With DFT (PBEsol), we obtain for TiCs₂F₆ in #164 (remark: without LO-TO splitting) an ω_max(Γ) of 577 1/cm.
With MACE-MPA-0 (machine-learned potential), we obtain for Zr3Sc in Pm-3m (on the lattice of CeZr3) a shear modulus (VRH average) of 30.28 GPa, an isotropic Young's modulus in the Voigt–Reuss–Hill (VRH) scheme of 77.61 GPa, an elastic stiffness coefficient c11 of 79.09 GPa, an elastic stiffness coefficient c12 of 49.16 GPa, an elastic stiffness coefficient c44 of 48.38 GPa and a VRH Poisson's ratio of 0.281.
With r²SCAN+rVV10, we obtain for SnWS₃Te in #11 a formation enthalpy of -0.33 eV/atom.
With DFT-LDA, we obtain for Pt₃CaSrO₈ in #160 a ρ_calc of 8.071 g cm⁻³, an average distance from each atom to its closest neighbor of 2.059 Å, a lattice constant a of 6.251 Å, a lattice parameter c of 15.34 Å and a ⟨d_NN⟩ (Sr site, 6-fold coordination) of 2.417 Å.
Calculations on IrTiO₄ in #14 (-1.5% uniaxial strain parallel to [001]) with PBEsol+U yield a theoretical electronic band gap of 0.00 eV.
Measurements on GeTe (Fm-3m) find a volume of 26.81 Å³/atom (diffraction). Calculations on α-GeTe in R3m with DFT-LDA yield a V/N of 26.1 Å^3/atom.
With DFT (PBE), we obtain for HfZr4N5 in R-3m (+2% biaxial strain in the (0001) plane) a lattice constant a of 3.306 Å, a lattice parameter c of 39.06 Å, a ρ_calc of 8.264 g cm⁻³, an average distance from each atom to its closest neighbor of 2.299 Å, a min. Zr–1NN distance of 2.306 Å and a maximum first-shell bond length around zirconium of 2.346 Å.
Calculations on an atomically thin sheet of GaSe (isotropic in-plane strain of +1.5%) with PET-OMat-S (machine-learned potential) yield a wavenumber of the lowest-lying optical phonon at the Brillouin zone centre (negative if imaginary) of 53.31 1/cm.
With DFT (PBE), we obtain for CoRuMoW in #47 a DOS near E_F (about ±0.2 eV) of 0.855 states/eV per atom and a Fermi-surface average of v_F of 5.031 10⁵ m/s.
With r2SCAN meta-GGA, we obtain for BiAlSr₂O₆ in #225 (under 6 GPa) a CBM effective mass of 0.24 m₀.
With DFT (PBE), we obtain for Al₄PbBaTe₈ in #89 (+1.5% (001) biaxial strain) a strain energy of 2.092 meV atom⁻¹ and a direction-averaged in-plane stress σ_ip (positive for tension) of 0.644 GPa.
With DFT-LDA, we obtain for ordered Sc₀.₅Al₀.₅N in #187 a lattice constant a of 3.495 Å, a lattice parameter c of 4.303 Å, a ρ_calc of 3.646 g cm⁻³, an average distance from each atom to its closest neighbor of 2.018 Å, a min. Sc–1NN distance of 2.018 Å and a maximum first-shell bond length around scandium of 2.151 Å.